Simulation summary

InAl$_{2}$NAs$_{2}$ (space group I$\bar{4}$m2, #119); DFT (LDA); calculated E$_{gap}$: 0.00 eV
3R-CaSi2 (space group R-3m), +2.4% uniaxial strain along [11-20]; DFT (r2SCAN); calculated E$_{gap}$: 0.00 eV [measured: unstrained CaSi2 (3-layer polytype, R-3m): band gap = 0 eV (metallic, no gap)]
BeTe (space group F-43m); PBE+D3(BJ); calculated E$_{gap}$: 3.01 eV [measured: band gap = 2.8 eV (indirect)]
ZB indium(III) phosphide; hybrid DFT (HSE06); calculated E$_{gap}$: 1.31 eV [measured: band gap = 1.3 eV (sphalerite)]
potassium lanthanum sulfide (KLaS$_{2}$) (space group R$\bar{3}$m, #166); GW (G0W0@PBE); calculated E$_{gap}$: 4.09 eV [measured: KLaS2 (R-3m): band gap = 3.82 eV (doped, band edge in photoluminescence excitation)]
CuAu-ordered GaAlN2 (space group P-4m2), +2.4% biaxial strain in the (001) plane, other dimensions held; GW (G0W0@PBE); calculated E$_{gap}$: 3.83 eV
cubic dirubidium selenide, +1.5% biaxial strain in (001), no Poisson relaxation; PBE+D3(BJ)+SOC; calculated E$_{gap}$: 1.69 eV
rocksalt zinc(II) oxide, P = 3 GPa; GW (G0W0@PBE); calculated E$_{gap}$: 2.26 eV [measured: ZnO (wurtzite, P63mc) at ambient pressure: band gap = 3.4 eV (300 K)]